monoclinic Ba<sub>2</sub>SbNbO<sub>6</sub> (C2/m) by r2SCAN+D3(BJ)-ATM -> V/N 15.2 Å³ per atom
CaNiN (P42/mmc) by DFT-PBEsol -> V/N 14.3 Å³ per atom; vs experiment: volume = 14.98 Å³/atom (diffraction)
orthorhombic In<sub>3</sub>Ga<sub>2</sub>P<sub>3</sub>As<sub>2</sub> (Imm2), biaxially strained by +2% in the (001) plane by GAM -> V/N 26.2 Å³ per atom
monoclinic MgB<sub>2</sub>O<sub>4</sub> (C2/c) by DFT-r2SCAN -> V/N 7.8 Å³ per atom
3R-AgAlO<sub>2</sub> by PET-OMAD-S (machine-learned potential) -> V/N 11.0 Å³ per atom; vs experiment: AgAlO2 (P63/mmc): volume = 11.09 Å³/atom (diffraction)
AgAuCuTaTe4 (P222) by DFT-PBEsol -> V/N 28.6 Å³ per atom
Cu2HgSiSeTe3 (Cm), -1.2% uniaxial strain along [100] by DFT-PBEsol -> V/N 25.8 Å³ per atom
Cs2Na2TiTe4 (C222) by DFT-HSE06 -> V/N 44.1 Å³ per atom
rhombohedral Sn<sub>6</sub>Si<sub>3</sub>Ge (R3m) by r2SCANh -> V/N 28.8 Å³ per atom
hexagonal Ca<sub>2</sub>Zn<sub>2</sub>SiAs (P-6m2) by DFT-r2SCAN -> V/N 21.4 Å³ per atom
tetragonal W<sub>2</sub>MoB<sub>2</sub> (P4/mbm) by DFT (LDA) -> V/N 11.2 Å³ per atom
Pb5SSe2Te2 (R3m) by DFT (LDA) -> V/N 29.0 Å³ per atom
L12 TiIr<sub>3</sub> (Pm-3m) by DFT-r2SCAN -> V/N 14.3 Å³ per atom; vs experiment: volume = 14.36 Å³/atom (diffraction)
Al1 As4 Ga3 In1 P1 (Cm, No. 8) by GFN1-xTB (tight binding) -> V/N 23.4 Å³ per atom
cubic VMo<sub>2</sub>Mn (F-43m) by MACE-MPA-0 (machine-learned potential) -> V/N 14.0 Å³ per atom
rhombohedral CsLaTe<sub>2</sub> (R3m), -1.2% axial strain in the [11-20] direction by DFT-r2SCAN -> V/N 43.8 Å³ per atom
tetragonal Hg<sub>2</sub>SnSiP<sub>4</sub> (I-4) by N12 -> V/N 22.7 Å³ per atom
trigonal CuAs (P-3m1) by rMS-RPBEl -> V/N 17.6 Å³ per atom
Fr2KIBr2 (C2/m) by DFT-r2SCAN -> V/N 49.4 Å³ per atom
rhombohedral Mg<sub>3</sub>Hg<sub>2</sub>SSe<sub>4</sub> (R3m) by r2SCAN+SOC -> V/N 26.7 Å³ per atom
L12 MnNi<sub>3</sub> (Pm-3m), -1% axial strain in the [110] direction by HSE12s (remark: doubtful) -> V/N 13.4 Å³ per atom; vs experiment: unstrained MnNi3 (Pm-3m): volume = 11.60 Å³/atom (diffraction)
Sc2HfIn3 (P4/mmm) by N12 -> V/N 21.3 Å³ per atom
orthorhombic TaRu<sub>5</sub> (Cmmm) by DFT-HSE06 -> V/N 14.1 Å³ per atom
monoclinic CdHgSe<sub>2</sub> (Cm), biaxially strained by +1.5% in the (001) plane by DFT-r2SCAN -> V/N 29.5 Å³ per atom
monoclinic SrPb<sub>5</sub>Te<sub>6</sub> (C2/m) by DFT-HSE06 -> V/N 35.2 Å³ per atom
cubic MgPd<sub>2</sub>Ga (Fm-3m) by DFT (LDA) -> V/N 14.3 Å³ per atom
tetragonal Nb<sub>8</sub>Ag (I4/mmm) by GFN1-xTB (tight binding) -> V/N 18.1 Å³ per atom
HfPtPdAu (I-4m2) by DFT-r2SCAN -> V/N 16.6 Å³ per atom
Sr5MgS6 (C2/m), -1.2% uniaxial strain along [010] by DFT-r2SCAN -> V/N 25.8 Å³ per atom
triclinic RbCdAsBr<sub>3</sub>Cl<sub>3</sub> (P1) by PBE0+SOC -> V/N 34.2 Å³ per atom
rhombohedral InGa<sub>5</sub>B<sub>2</sub>Sb<sub>8</sub> (R3m) by HISS -> V/N 26.3 Å³ per atom
rhombohedral Hf<sub>2</sub>AlN (R-3m) by DFT-r2SCAN -> V/N 15.7 Å³ per atom